DFT results

Crystal & Space group & System & Theory & Remark & Result & experiment \\
\hline
Sc6CoTe2 & P-62m & -1.5% uniaxial strain along [0001] & PBEsol & - & density of states within about 0.2 eV of the Fermi energy 1.237 states/eV per atom; energy relative to the unstrained structure 1.518 meV atom⁻¹; uniaxial normal stress (compression negative) -1.553 GPa & - \\
MgScLuGe2 & Cmmm & on the lattice of MgCeLuGe2 & PBEsol & - & density of states within about 0.2 eV of the Fermi energy 0.320 states/eV per atom & - \\
Ni₂InSb & Immm, #71 & at 8 GPa & PW91 & - & density of states within about 0.2 eV of the Fermi energy 0.515 states/eV per atom; ⟨vF⟩ 4.757 10⁵ m/s & - \\
FeCo₂NiB₄ & Amm2, #38 & - & PBEsol & - & density of states within about 0.2 eV of the Fermi energy 0.370 states/eV per atom; spin polarisation near the Fermi level 4.40 %; maximum site-projected spin moment 0.459 μB & - \\
Ni₂AgCuAl₂ & Amm2, #38 & - & PBEsol & - & density of states within about 0.2 eV of the Fermi energy 0.373 states/eV per atom & - \\
rutile platinic oxide & P4₂/mnm, #136 & - & LDA & - & density of states within about 0.2 eV of the Fermi energy 0.491 states/eV per atom & - \\
R8 elemental tin & - & - & PBEsol+D3(BJ) & - & density of states within about 0.2 eV of the Fermi energy 0.205 states/eV per atom & - \\
Ti₃PtSi₄ & Pm, #6 & - & LDA (VWN) & - & density of states within about 0.2 eV of the Fermi energy 0.642 states/eV per atom & - \\
InGaAsSb & P3m1 & - & LDA+SOC & - & density of states within about 0.2 eV of the Fermi energy 0.114 states/eV per atom & - \\
Ba₂OsAlS₆ & Fm3̄m, #225 & - & PBEsol & - & density of states within about 0.2 eV of the Fermi energy 0.745 states/eV per atom; Voigt–Reuss–Hill shear modulus 34.96 GPa; Young's modulus (Voigt–Reuss–Hill average) 92.14 GPa; elastic constant C11 135.3 GPa; elastic constant C12 58.73 GPa; elastic constant C44 32.92 GPa & - \\
TiTa₂ & Fd3̄m, #227 & - & r²SCAN & - & density of states within about 0.2 eV of the Fermi energy 1.311 states/eV per atom; spin polarisation near the Fermi level -62.82 %; maximum site-projected spin moment 0.793 μB & - \\
NaMnP & P4/nmm, #129 & -1.5% biaxial strain in the (100) plane & PBEsol & - & density of states within about 0.2 eV of the Fermi energy 0.507 states/eV per atom; spin polarisation near the Fermi level -35.35 %; maximum site-projected spin moment 1.293 μB; energy relative to the unstrained structure 1.213 meV atom⁻¹; average in-plane stress (σxx + σyy)/2 (tensile > 0) -0.953 GPa & unstrained NaMnP (P4/nmm): ordered moment = 3.63 μB (for Mn, at 15 K, by neutron diffraction) \\
Fe3ZnN & Pm-3m & - & r²SCAN & - & density of states within about 0.2 eV of the Fermi energy 0.670 states/eV per atom; spin polarisation near the Fermi level -71.93 %; maximum site-projected spin moment 2.463 μB & - \\
B2NP & P-3m1 & - & rSCAN & - & density of states within about 0.2 eV of the Fermi energy 0.268 states/eV per atom; ⟨vF⟩ 10.28 10⁵ m/s & - \\
Zr₂CN & R3̄m, #166 & - & optB88-vdW & - & density of states within about 0.2 eV of the Fermi energy 0.249 states/eV per atom; ⟨vF⟩ 8.359 10⁵ m/s & - \\
Zn2TeSe & R-3m & on the lattice of Mn2TeSe & PBEsol & - & density of states within about 0.2 eV of the Fermi energy 0.364 states/eV per atom; ⟨vF⟩ 5.634 10⁵ m/s & - \\
Cu2NiSn & Fm-3m & - & LDA & - & density of states within about 0.2 eV of the Fermi energy 0.412 states/eV per atom; ⟨vF⟩ 7.651 10⁵ m/s & - \\
MoVS₂Se₂ & P3m1, #156 & - & PBE+D3(BJ) & doubtful: the average over energy may be far from the value at the Fermi level itself, and can even change the other way & density of states within about 0.2 eV of the Fermi energy 0.295 states/eV per atom; spin polarisation near the Fermi level -37.20 % & - \\
SnSTe & R3m, #160 & - & PBEsol & - & density of states within about 0.2 eV of the Fermi energy 0.594 states/eV per atom; ⟨vF⟩ 6.472 10⁵ m/s & - \\
Sc₂ZnPb & P4/mmm, #123 & +3% uniaxial strain along [100] & PBEsol & - & density of states within about 0.2 eV of the Fermi energy 0.674 states/eV per atom; ⟨vF⟩ 3.048 10⁵ m/s; energy relative to the unstrained structure 0.782 meV atom⁻¹; uniaxial normal stress (compression negative) 0.084 GPa & - \\
TaCr₄CN₄ & P3m1, #156 & - & rSCAN & - & density of states within about 0.2 eV of the Fermi energy 0.574 states/eV per atom & - \\
VPbO₄ & Cmmm, #65 & on the lattice of VSnO4 & PBEsol & doubtful & density of states within about 0.2 eV of the Fermi energy 0.177 states/eV per atom; spin polarisation near the Fermi level 52.01 % & - \\
V2O2Se & I4/mmm & - & r²SCAN & - & density of states within about 0.2 eV of the Fermi energy 0.107 states/eV per atom; spin polarisation near the Fermi level 99.89 %; maximum site-projected spin moment 1.952 μB & - \\
Bi₂RuLaO₆ & R3, #146 & - & rSCAN & - & density of states within about 0.2 eV of the Fermi energy 0.371 states/eV per atom; spin polarisation near the Fermi level -99.92 %; maximum site-projected spin moment 0.791 μB & - \\
La₆ZnInC₂ & P4/mmm, #123 & - & PBE & - & density of states within about 0.2 eV of the Fermi energy 1.009 states/eV per atom & - \\
Sr₂ZrNbO₆ & C2/m, #12 & - & PBE & - & density of states within about 0.2 eV of the Fermi energy 0.239 states/eV per atom & - \\
NaAg₄Sn₂ & R3̄m, #166 & - & PBE+D3(BJ) & - & density of states within about 0.2 eV of the Fermi energy 0.387 states/eV per atom & - \\
Pt₅RuGe₂Si & Pm, #6 & -1% biaxial strain in the (100) plane & RPBE & - & density of states within about 0.2 eV of the Fermi energy 0.553 states/eV per atom & - \\
A15 V3Si & Pm-3n & +2% biaxial strain in the (001) plane, other dimensions held & PW91 & - & density of states within about 0.2 eV of the Fermi energy 1.509 states/eV per atom & - \\
PtPdSi₂ & P2₁/m, #11 & -1% biaxial strain in the (001) plane & r2SCAN+rVV10 & - & density of states within about 0.2 eV of the Fermi energy 0.224 states/eV per atom & - \\
Mn₃Ni & Pm3̄m, #221 & - & PBE & doubtful & density of states within about 0.2 eV of the Fermi energy 1.333 states/eV per atom; ⟨vF⟩ 2.738 10⁵ m/s & - \\
ZrTiSi2 & Pmc21 & -2.4% biaxial strain in the (001) plane & LDA & - & density of states within about 0.2 eV of the Fermi energy 0.302 states/eV per atom & - \\